formula; symmetry; case; experimental value; theory; shear modulus G [GPa]; Young's modulus of elasticity [GPa]
MgRh₆P₄; No. 187; -; -; DFT-r2SCAN; 58; 160
TiVB; No. 189; -; -; DFT-r2SCAN; 136; 334
ZrCr₂H; No. 12; -; -; DFT-PBE; 62; 165
Pd4CuZn3; P4/mmm; no spin; -; DFT-r2SCAN; 54; 146
AcAl₂Si₂; No. 139; -; -; DFT-r2SCAN; 27; 71
IrAuCd₂H₂; No. 123; -; -; DFT-r2SCAN; 27; 76
Ta₃V₂WSi; No. 35; -; -; DFT-r2SCAN; 88; 234
chalcopyrite copper indium diselenide; -; -; shear modulus 21.81 GPa (polycrystal, 295 K, from pulse-echo speeds of sound), Young's modulus 68.8 GPa (chalcopyrite, ultrasound); DFT-r2SCAN; 23; 62
LuTiVB₆; No. 187; -; -; DFT-r2SCAN; 231.7; 524
TlAlSi₂S₆; No. 1; -; -; r2SCAN+rVV10; 21; 51
Ni3CuN; Pm-3m; -; -; DFT-r2SCAN; 81; 215
Na₆MgCl₈; No. 225; -; -; DFT-r2SCAN; 15.1; 37
Li3Ba3Sn2Bi; P-6m2; no spin; -; DFT-r2SCAN; 20; 47
ordered K₀.₅Na₀.₅CdP; No. 58; -; -; DFT-r2SCAN; 21; 51
LiYBe2O4; I-4; -; -; DFT-r2SCAN; 76; 196
Rh₃Ga; No. 221; -; -; DFT-r2SCAN; 62; 172
Cs₂MgBe₂Se₄; No. 132; -; -; r2SCAN+rVV10; 24.1; 58.7
BaGeTeO₆; No. 149; -; -; DFT-r2SCAN; 49; 128
NbVMo₂B₄; No. 38; -; -; DFT-r2SCAN; 210.6; 512
D1a WNi₄; -; -; WNi4 (alloy, Fm-3m): Young's modulus 253 GPa (film, nanoindentation); DFT-r2SCAN; 106; 279
gadolinium diboride (GdB₂); No. 191; -; -; DFT-PBE; 127.9; 297
WCr₃B₄; No. 44; no spin; -; DFT-PBE; 215; 524
Cs₂RbRhF₆; No. 225; -; -; DFT-r2SCAN; 16; 41
ZrNbAl₄; No. 216; -; -; DFT-r2SCAN; 100; 241
Ta₆GaSn; No. 200; -; -; DFT-PBE; 26; 74
RbBeAs; No. 12; -; -; r2SCAN+rVV10; 15; 39
V₂CrB₆; No. 191; no spin; -; DFT-r2SCAN; 238; 564
NaAl(CO3)2; R-3c; -; -; DFT-r2SCAN; 44; 112
A-type yttria; No. 164; -; Y2O3 (Ia-3): shear modulus 67 GPa, Young's modulus 179.8 GPa (polycrystal, 99.7% dense, ultrasonic); DFT-r2SCAN; 52; 140
chalcopyrite CuBS₂; -; -; -; DFT-r2SCAN; 69; 175
YbNiGa₂; No. 63; -; -; DFT-r2SCAN; 39; 102
LiWN₂; No. 194; -; -; DFT-r2SCAN; 90; 231